First-principles data

According to DFT-r2SCAN, Ca2VO4 [I4/mmm] has a magnetization M of 0.14 μ_B/atom.
According to HSE06+D3, thiourea (thiocarbamide) phase VI has an average volume per atom of 10.7 A^3/atom.
According to DFT-r2SCAN, Ca2Ga2O5 [Ima2] (+2% biaxial strain in the (001) plane, other dimensions held) has an average nearest-neighbor distance of 2.002 Å, a shortest Ca nearest-neighbour distance of 2.360 Å and a maximum distance from Ca to its first-shell neighbors of 2.574 Å.
At the SevenNet-l3i5 (machine-learned potential) level, RuZr5N5 [C2/m] (-1.5% uniaxial strain along [100]) shows an average volume per atom of 13.0 A^3/atom.
At the BEEF-vdW level, Mo3Co2NiSi3 [P3m1] shows an average DOS within approximately ±0.2 eV of the Fermi level of 0.652 states/eV per atom.
According to DFT-r2SCAN, LaFe3O4 [Pm-3n] (on the lattice of LaAg3O4) has a magnetization M of 1.38 μ_B/atom.
According to DFT-HSE06, ZrTi3Si3Ge [Pm] has a calculated bandgap energy of 0.00 eV.
At the PET-OMAD-S+D3(BJ) (machine-learned potential) level, C6H12O2 [P-1] shows an average volume per atom of 8.1 A^3/atom. As measured, C6H12O2 (P-1) has a volume of 8.85 Å³/atom (150 K, diffraction).
At the HISS level, Cd2InTaO6 [R3] shows a calculated smallest valence-to-conduction band gap at the same k-point of 4.799 eV and an orientationally averaged effective hole mass (harmonic average) of 3.200 mₑ.
According to TPSS, LaLiCu2Ni2 [P-3m1] has an average DOS within approximately ±0.2 eV of the Fermi level of 0.535 states/eV per atom.
At the PET-OMat-S (machine-learned potential) level, CoNiAl3 [Imm2] (+1% biaxial strain in the (100) plane, other dimensions held) shows an elastic strain energy of 2.403 meV atom⁻¹ and a mean biaxial stress (tension positive) of 2.797 GPa.
At the PET-OMat-S (machine-learned potential) level, IrPt4Ag3 [P3m1] shows a G_H of 44.40 GPa, a VRH-averaged elastic modulus E of 122.7 GPa, a C11 of 266.3 GPa, a C12 of 152.9 GPa, a C13 of 118.5 GPa and a C33 of 244.7 GPa.
According to DFT-PBEsol, calcium thiosilicate [P2_1/m] has an effective mass of electrons of 0.59 mₑ.
At the PET-OMat-S (machine-learned potential) level, Pt4CuZn3 [I4/mmm] (+3% biaxial strain in the (110) plane, other dimensions held) shows an elastic strain energy of 28.87 meV atom⁻¹ and a mean biaxial stress (tension positive) of 9.900 GPa.
According to DFT-PBEsol, gamma-magnesium dihydride [Pbcn] has a lattice constant a of 4.468 Å, a b-axis lattice constant of 5.386 Å, a lattice constant c of 4.889 Å, a mass density of 1.486 g/cm³ and an average nearest-neighbor distance of 1.902 Å. Measurements on it find a = 4.521, b = 5.438, c = 4.934 Å (295 K, powder diffraction, on the paper's own axes). Measurements on MgH2 (tetragonal, P42/mnm) find a density of 1.45 g/cm³ (298 K).
According to HSE06+D3, carbon dioxide [P4_2/mnm] (at 2 GPa) has a calculated bandgap energy of 8.42 eV.
At the DFT (LDA) level, ordered Mg0.5Cd0.5Cl [P6_3/mmc] (remark: doubtful: the gap is so narrow that the bands may be inverted) shows an orientationally averaged effective hole mass (harmonic average) of 0.320 mₑ.
According to OFR2, Ni3In2Bi [P6/mmm] (P6/mmm order with 33% unlike pairs) (remark: doubtful: a label or description may not fit the structure that was computed) has an average DOS within approximately ±0.4 eV of the Fermi level of 0.506 states/eV per atom.
According to rev-vdW-DF2, auric chloride [P2_1/c] (-1.5% uniaxial strain along [100]) has an elastic strain energy of 0.388 meV atom⁻¹ and a uniaxial tensile stress (negative in compression) of -0.298 GPa.
At the r2SCAN+D3(BJ) level, Mg2Pb3S3Se2 [Imm2] shows a calculated bandgap energy of 0.89 eV.
According to DFT-r2SCAN, BaSrTe2O8 [P-3m1] has an average volume per atom of 20.6 A^3/atom.
At the PBEsol+SOC level, inverse Heusler Mn2CoGe (-0.75% biaxial strain in the (001) plane) (remark: doubtful) shows an average DOS within approximately ±0.2 eV of the Fermi level of 0.824 states/eV per atom, a largest local spin magnetic moment μ_spin of 2.632 μ_B and a magnitude of the largest atomic orbital magnetic moment of 0.026 μ_B.
According to DFT-PBEsol, SrAu2GeS4 [I222] has an average volume per atom of 23.2 A^3/atom.
At the DFT-PBEsol level, Mg3RuPd2InGa2 [Amm2] shows a formation energy per atom of -0.43 eV per atom.